First-principles data

Task: estimate the DFT-r2SCAN result for the (100) surface of TiW₂Ge₆ (C222, #21).
Answer: work function Φ 4.27 eV

Task: estimate the DFT-r2SCAN result for CaPd₂P₂ (I4/mmm, #139).
Answer: atomic volume 16.7 Å3/atom

Q: What does HSE06+D3 give for Bi₄MgTe₇ (P3̄m1, #164)?
A: The theoretical band-gap energy is 0.77 eV.

Task: estimate the r²SCANh result for CuGaTeSe (Cc, #9).
Answer: theoretical band-gap energy 1.28 eV
When CuGaTeSe (I-42d) is measured, the band gap is 1.4 eV (film, optical transmittance and reflectance).

Q: What does DFT-r2SCAN give for kyawthuite (BiSbO4) (C2/c)?
A: The atomic volume is 13.2 Å3/atom.
Experiment gives it a volume of 12.86 Å³/atom (293 K, diffraction).

Q: What does DFT-r2SCAN give for CeMgAg (P6̄2m, #189)?
A: The theoretical density is 5.89 g/cm³, the energy relative to the most stable decomposition products is -27 meV atom⁻¹, the cohesion energy is 3.05 eV atom⁻¹ and the electronic density of states at the Fermi level N(EF) is 0.87 per eV per atom.

Task: estimate the DFT-r2SCAN result for Bi₂TiO₅ (Cmc2₁, #36).
Answer: theoretical Kane energy parameter of the lowest vertical band-to-band transition 1.18 eV

Task: estimate the r²SCAN+rVV10 result for the (101) surface of MnIr2 (I4/mmm).
Answer: specific surface energy 3.07 J/m2

Task: estimate the r²SCAN+rVV10 result for Ga₂Te₅ (digallium pentatelluride) (I4/m, #87).
Answer: magnetization M 0.00 μB per atom

Task: estimate the DFT-r2SCAN result for ordered NiSn₀.₂₅Ge₀.₇₅ (Imm2, #44).
Answer: atomic volume 14.5 Å3/atom

Q: What does r²SCAN, for the best-conducting or the mean polarisation give for Ti₅Ru (P4/mmm, #123) (remark: above a zero of ε1 at 1.45 eV that is too damped to count)?
A: The lowest plasmon energy (best-conducting or mean polarization) is 15.99 eV.

Q: What does DFT-r2SCAN give for LuAuO2 (P63/mmc)?
A: The formation energy from the elements is -2.42 eV atom⁻¹.

Q: What does DFT-r2SCAN give for Ti₃Ge₂ (P4/mbm, #127)?
A: The bulk elastic modulus is 138 GPa.

Q: What does Meep, on r²SCAN+rVV10 give for NaNd3Te4 (P63/mmc)?
A: The WGP ER (λ = 193 nm) is 21.3 dB and the transmission of the wire grid at 193 nm is 29 %.

Q: What does DFT-HSE06 give for Ca2Sn3O8 (C2/m)?
A: The maximum directional lattice thermal conductivity κ_lat at T = 300 K with the HSE06 hybrid functional is 12.60 W/(m·K).

Task: estimate the DD-r²SCANH result for NdTeF (P4/nmm) (remark: 4f levels left out).
Answer: lowest direct band-to-band transition energy minus band gap in DD-r2SCANH 0.00 eV

Q: What does DFT-r2SCAN give for Ta₄GaC₂ (Cmcm, #63)?
A: The atomic volume is 13.7 Å3/atom.

Q: What does DFT-r2SCAN give for TiO2(B) (C2/m)?
A: The shear modulus of elasticity is 67 GPa and the elastic modulus (E) is 182 GPa.
When TiO2 (phase not stated) is measured, the shear modulus is 111.5 GPa (ceramic, pore-free) and the Young's modulus is 283 GPa (298 K, isotropic average from single-crystal elastic constants).

Task: estimate the Boltzmann equation in r²SCAN result for GdMgScO₄ (Pnma, #62) (temperature: 300).
Answer: average relative linewidth ⟨Γ/ω⟩ at 300 K from the r2SCAN phonon Boltzmann equation 2.65 % and r2SCAN BTE coherent share of κ_lat at 300 K 10.86 %

Task: estimate the DFT-r2SCAN result for Hf₄PdCu (P4/mmm, #123).
Answer: atomic volume 18.9 Å3/atom

Q: What does Boltzmann equation in r²SCAN+U give for manganochromite (manganese chromite)?
A: The wave-like tunneling fraction of the lattice thermal conductivity at 300 K from the Boltzmann transport equation with r2SCAN+U is 1.00 % and the r2SCAN+U BTE mode-averaged phonon linewidth normalized by frequency at 300 K is 0.50 %.

Task: estimate the Meep, on r²SCAN result for Co4Ir5 (Immm).
Answer: WGP ER (λ = 193 nm) 11.4 dB and transmission of the wire grid at 193 nm 26 %

Q: What does a fit to the RPA's screening (on r²SCAN's bands) give for BaLaGaO₄ (P2₁2₁2₁, #19)?
A: The inverse screening length is 1.40 Å⁻¹.

Task: estimate the r²SCAN+rVV10 result for orthorhombic bismuth metasilicate (Cmc2₁, #36).
Answer: theoretical density 7.97 g/cm³, energy relative to the most stable decomposition products 2 meV atom⁻¹ and cohesion energy 5.07 eV atom⁻¹